BiSbSe3, free-standing 2D crystal / r2SCAN+rVV10 / ionization potential: 5.7 eV
P (phosphorus) (Pa-3), external pressure of 3 GPa / LDA / theoretical energy band gap: 0.0 eV [expt.: P (orthorhombic black phosphorus (A17), Cmce) at ambient pressure: band gap 0.35 eV]
AgCuO3 (C2) / PBEsol+DMFT / largest long-lived d-shell local moment in the paramagnetic state: 0.025 μ_B / largest instantaneous d-shell magnetic moment: 0.830 μ_B
CPV3 (Cmcm), (001) in-plane biaxial strain of +1% / LDA / N(E) within ~0.2 eV of EF: 0.755 states/eV per atom
Co5CuPt (I4mm) / HSE12 (remark: doubtful: the cells may be in different spin or electronic states, so their differences needn't come from the stated change) / net spin moment: 1.5 μB per atom
As4SSc4Zn (R3m), -1.5% strain along [11-20], no Poisson relaxation / GGA-PBEsol / direction-averaged hole mass mh (harmonic mean): 1.832 m0 / energy relative to the unstrained structure: 1.325 meV per atom / axial stress under uniaxial loading (tensile positive): -0.979 GPa
Ba5MgSTe5 (Cm) / PET-OMat-S+D3(BJ) (machine-learned potential) (remark: without LO-TO splitting) / highest Γ-point phonon frequency: 221 cm⁻¹
Mg3MnO4 (Cmmm) / LDA / net spin moment: 0.0 μB per atom
C4H16Cl6N2Pt (Immm), uniaxially strained by -0.8% along [100] / r2SCAN+D3(BJ) / a-axis length: 6.897 angstrom / b-axis lattice constant: 9.946 angstrom / unit-cell edge length c: 11.18 angstrom / ρ_calc: 2.164 g/cm3 / mean nearest-neighbour (NN) spacing: 1.375 angstrom / minimum first-shell coordination distance d_min of Pt: 2.333 angstrom
Ru8Si (I4/mmm), uniaxially strained by +2.4% along [110] / r²SCAN / V/N: 14 A^3/atom
Lu2Si2O7 (lutetium pyrosilicate) (C2/m), sheared by +1.12% between the [001] and [010] axes / r2SCAN+rVV10+SOC / direction-averaged hole mass mh (harmonic mean): 3.116 m0 / energy relative to the unstrained structure: 0.380 meV per atom / shear stress: 0.875 GPa
halite (table salt) / GGA-PBEsol / static dielectric constant κ: 6 [expt.: static permittivity 5.9 (halite, at 1 MHz)]
C4CoO4Rb (I-4) / r²SCAN / theoretical direct band gap: 4.264 eV
CaLi (Pm-3m) / mBEEF / V/N: 32 A^3/atom
Cu4Ni3Rh (I4/mmm) / LDA / N(E) within ~0.2 eV of EF: 1.549 states/eV per atom / spin polarisation of the electronic states near the Fermi level: -32.77 % / largest single-site spin moment (m_max): 0.368 μ_B
GaNb6Pd (Pm-3) / PET-OMat-S (machine-learned potential) / Hill shear modulus: 49.89 GPa / isotropic Young's modulus in the Voigt–Reuss–Hill (VRH) scheme: 135.2 GPa / stiffness matrix element C11: 263.0 GPa / stiffness matrix element C12: 100.9 GPa / stiffness matrix element C44: 35.65 GPa / ν (Hill average): 0.355